With r²SCAN, we obtain for NiGeS [Pca2_1] (remark: without LO-TO splitting) a top optical phonon of 380 cm-1. Calculations on K4Nb3SbO12 [R3m] with r²SCAN (remark: without LO-TO splitting) yield a top optical phonon of 880 cm-1. Calculations on NaCuTe [P4/nmm] with r²SCAN (remark: without LO-TO splitting) yield a top optical phonon of 166 cm-1. With r2SCAN+rVV10, we obtain for Na4HgAs2 [R-3m] (remark: without LO-TO splitting) a top optical phonon of 235 cm-1. Calculations on claudetite (As2O3) [P2_1/c] with r2SCAN+D4 (remark: without LO-TO splitting) yield a top optical phonon of 856 cm-1. In the lab, it shows a highest zone-centre phonon of 814 cm⁻¹ (Raman). Calculations on BiGaO3 [R3c] with r²SCAN (remark: without LO-TO splitting) yield a top optical phonon of 690 cm-1. Calculations on BaHgO2 [R-3m] with r2SCAN+rVV10 (remark: without LO-TO splitting) yield a top optical phonon of 650 cm-1. Calculations on TaO2Br [Cmcm] with r2SCAN+rVV10 (remark: without LO-TO splitting) yield a top optical phonon of 853 cm-1.